Computed values

Formula & Symmetry & System & Functional & Theoretical electronic band gap [eV] & experiment \\
\hline
trigonal AlGaN$_2$ & P3m1 & -1% (0001) biaxial strain & HSE06@PBE & 3.9 & - \\
hexagonal MoSSe & P$\bar{6}$m2 & +1.5% (0001) biaxial strain & GW (G0W0 from PBE) & 0.8 & MoSSe (P3m1): optical gap = 1.68 eV (film, 1 layer, photoluminescence) \\